Sc2ZrPt3 (Immm) was studied in DFT (LDA), where its average DOS within approximately ±0.4 eV of the Fermi level equals 0.525 states/eV per atom.
Within DFT (r2SCAN), Pt4Pd5Au3 (Cm) is found to have an average DOS within approximately ±0.4 eV of the Fermi level of 1.175 states/eV per atom and a highest Γ-point phonon frequency of the simulation cell of 204.2 cm^-1.
Within DFT-PBEsol, YFe2Al2C (P4/mmm) is found to have an average DOS within approximately ±0.4 eV of the Fermi level of 0.548 states/eV per atom and a highest Γ-point phonon frequency of the simulation cell of 734.4 cm^-1.
Hf2Al (Amm2) was studied in DFT (r2SCAN), where its average DOS within approximately ±0.4 eV of the Fermi level equals 0.581 states/eV per atom and its highest Γ-point phonon frequency of the simulation cell equals 337.6 cm^-1.
Within hybrid DFT (HSE06), VIrRhZn (Imm2) is found to have an average DOS within approximately ±0.4 eV of the Fermi level of 0.322 states/eV per atom.
Cr5FeIr2N2 (I4/mmm) was studied in DFT-PBEsol (remark: doubtful: two programs disagree under PBEsol), where its average DOS within approximately ±0.4 eV of the Fermi level equals 1.085 states/eV per atom, its highest spin magnetic moment among all atomic sites equals 0.759 μ_B and its ΔE_mix vs. Pm-3m Cr3IrN and Pm-3m Fe3IrN equals -11.21 meV per atom.
Within hybrid DFT (HSE06), rutile-type WO2 is found to have an average DOS within approximately ±0.4 eV of the Fermi level of 0.195 states/eV per atom.
GaAl6Sb3As4 (C2/m) was studied in DFT (LDA), where its average DOS within approximately ±0.4 eV of the Fermi level equals 0.364 states/eV per atom.
Within hybrid DFT (HSE06), ScTi2Nb3Mo3Ga3 (Cmm2) is found to have an average DOS within approximately ±0.4 eV of the Fermi level of 0.391 states/eV per atom, a highest Γ-point phonon frequency of the simulation cell of 298.5 cm^-1 and a ΔE_mix vs. P4mm TiNbMoGa and P4mm ScNbMoGa of 8.767 meV per atom.
ScZn2 (P6/mmm) was studied in OFR2, where its average DOS within approximately ±0.4 eV of the Fermi level equals 0.644 states/eV per atom.
Ge3InGaTe6 (R3m) was studied in rVV10, where its average DOS within approximately ±0.4 eV of the Fermi level equals 0.341 states/eV per atom.
BaY2O3 (C2/m) was studied in optPBE-vdW, where its average DOS within approximately ±0.4 eV of the Fermi level equals 0.380 states/eV per atom.
Within hybrid DFT (HSE06), CaLaAlGaSi2 (C2/m) is found to have an average DOS within approximately ±0.4 eV of the Fermi level of 0.340 states/eV per atom and a ΔE_mix vs. P-3m1 CaLaAl2Si2 and P-3m1 CaLaGa2Si2 of 1.426 meV per atom.
Within DFT (r2SCAN), Ta2VFeCo2 (C2/m) is found to have an average DOS within approximately ±0.4 eV of the Fermi level of 1.076 states/eV per atom, a highest Γ-point phonon frequency of the simulation cell of 341.1 cm^-1 and a ΔE_mix vs. R-3m Ta2VFe3 and R-3m Ta2VCo3 of 46.56 meV per atom.
TaAsSe (Pbcm) was studied in HISS, where its average DOS within approximately ±0.4 eV of the Fermi level equals 0.358 states/eV per atom.
hexagonal MgB2 was studied in r2SCAN+SOC, where its average DOS within approximately ±0.4 eV of the Fermi level equals 0.213 states/eV per atom, its intraband plasma frequency ωp (isotropic average) equals 7.095 eV, its bare in-plane plasma frequency ωp,ab equals 7.259 eV, its unscreened plasma frequency along c equals 6.754 eV, its orientation-averaged ρλ product equals 9.313 10⁻¹⁶ Ω m² and its ρλ perpendicular to the c-axis equals 8.646 10⁻¹⁶ Ω m². When it is measured, the plasma energy is 6.3 eV (in the basal plane, 295 K, ellipsometry and reflectivity) and the plasma energy is 6.3 eV (roughly, along c, from the spectral weight below 1.7 eV, at room temperature, by ellipsometry and reflectivity, on a single crystal).
BaIn2 (Imma) was studied in DFT-PBEsol (remark: doubtful: the average over energy may be far from the value at the Fermi level itself, and can even change the other way), where its average DOS within approximately ±0.4 eV of the Fermi level equals 0.323 states/eV per atom.
Within hybrid DFT (HSE06), TiMo3 (Immm) is found to have an average DOS within approximately ±0.4 eV of the Fermi level of 0.663 states/eV per atom.
Sr3Ca3CoCu2Al3 (Cm) (under an applied pressure of 0.5 GPa) was studied in HSE03+SOC, where its average DOS within approximately ±0.4 eV of the Fermi level equals 0.760 states/eV per atom.
Au3In (Pm-3m) was studied in SCAN, where its average DOS within approximately ±0.4 eV of the Fermi level equals 0.319 states/eV per atom.
Nb9Fe2Ru (C2/m) (+2% biaxial strain in (001), no Poisson relaxation) was studied in hybrid DFT (HSE06), where its average DOS within approximately ±0.4 eV of the Fermi level equals 0.499 states/eV per atom, its E(ε) − E(0) equals 18.39 meV per atom and its mean in-plane normal stress in the tension-positive convention equals 8.671 GPa.
Ga2Sb4N3As3 (Pmm2) (same cell size and shape as Ga2Al4N3As3) was studied in hybrid DFT (HSE06), where its average DOS within approximately ±0.4 eV of the Fermi level equals 0.280 states/eV per atom.
Within DFT-PBEsol, CuAuSb4 (Fdd2) is found to have an average DOS within approximately ±0.4 eV of the Fermi level of 0.428 states/eV per atom, an isotropic shear modulus μ (Hill approximation) of 20.56 GPa, an E_Hill of 56.83 GPa, a highest Γ-point phonon frequency of the simulation cell of 189.3 cm^-1, a ΔE_mix vs. Pnnm CuSb2 and Pnnm AuSb2 of -1.658 meV per atom and a Hill-averaged Poisson ratio of 0.382.
Within GFN1-xTB (tight binding), TaSi5C6 (P3m1) is found to have an average DOS within approximately ±0.4 eV of the Fermi level of 0.229 states/eV per atom.
Within TM, PdAu3 (Fmmm) is found to have an average DOS within approximately ±0.4 eV of the Fermi level of 0.328 states/eV per atom.
Within DFT-PBEsol, BaAuAgSnGe (C2) is found to have an average DOS within approximately ±0.4 eV of the Fermi level of 0.394 states/eV per atom and a highest Γ-point phonon frequency of the simulation cell of 176.7 cm^-1.
Within DFT (r2SCAN), In2Ga3P3TeSe2 (Pmm2) is found to have an average DOS within approximately ±0.4 eV of the Fermi level of 0.050 states/eV per atom, a highest Γ-point phonon frequency of the simulation cell of 371.9 cm^-1 and a ΔE_mix vs. Pmm2 In2Ga3P3Se3 and Pmm2 In2Ga3P3Te3 of -7.644 meV per atom.
Within HSE06+D3(BJ), 4H(a)-TaSe2 (-2% (0001) biaxial strain) is found to have an average DOS within approximately ±0.4 eV of the Fermi level of 0.532 states/eV per atom, an E(ε) − E(0) of 12.55 meV per atom and a mean in-plane normal stress in the tension-positive convention of -5.130 GPa.
Zr2HfNbSe8 (C2/m) (+1% (100) biaxial strain) was studied in rVV10, where its average DOS within approximately ±0.4 eV of the Fermi level equals 0.379 states/eV per atom, its E(ε) − E(0) equals 1.290 meV per atom and its mean in-plane normal stress in the tension-positive convention equals 0.808 GPa.
Within BLYP, InAlB2Sb3P (Pmm2) is found to have an average DOS within approximately ±0.4 eV of the Fermi level of 0.217 states/eV per atom.
Within rMGGAC, Fe6AlGaSi4 (I4/mmm) (uniaxially strained by +3% along [001], zero transverse strain) is found to have an average DOS within approximately ±0.4 eV of the Fermi level of 0.537 states/eV per atom.
Ir2ZnAl (I4/mmm) was studied in DFT (r2SCAN), where its average DOS within approximately ±0.4 eV of the Fermi level equals 0.273 states/eV per atom.